Calculations on trigonal Ni2Al3 (P-3m1) with DFT-r2SCAN yield an E_form of -0.65 eV atom⁻¹. Experimentally, it has a formation enthalpy of -282.4 kJ/mol (hexagonal, 298 K). With r2SCAN+rVV10 on rescaled r2SCAN geometries, we obtain for trigonal Ta2C (P-3m1) an E_form of -0.72 eV atom⁻¹. Experimentally, Ta2C (hexagonal) has a formation enthalpy of -202.9 kJ/mol (298 K). Calculations on cubic TaC (Fm-3m) with PBEsol on rescaled r2SCAN geometries yield an E_form of -0.67 eV atom⁻¹. When it is measured, the formation enthalpy is -142 kJ/mol (298 K). With optB88-vdW//rev-vdW-DF2, we obtain for MnP-type NiSi (Pnma) an E_form of -0.42 eV atom⁻¹. As measured, it has a formation enthalpy of -0.464 eV/atom (298 K). With optB86b-vdW on r2SCAN geometries, we obtain for orthorhombic TiSi2 (Fddd) an E_form of -0.55 eV atom⁻¹. In experiments on it, the formation enthalpy is -160 kJ/mol (mass spectrometry). With RPBE//rev-vdW-DF2, we obtain for NbCl4 (C2/m) (remark: not checked against measurements) an E_form of -1.21 eV atom⁻¹. Measurements on it find a formation enthalpy of -694.5 kJ/mol (298 K). Calculations on orthorhombic Rh2B (Pnma) with RPBE//rev-vdW-DF2 (remark: not checked against measurements) yield an E_form of -0.21 eV atom⁻¹. With rev-vdW-DF2, we obtain for tetragonal Hf3P (P42/n) (remark: not checked against measurements) an E_form (from solid Hf and black phosphorus) of -0.81 eV atom⁻¹.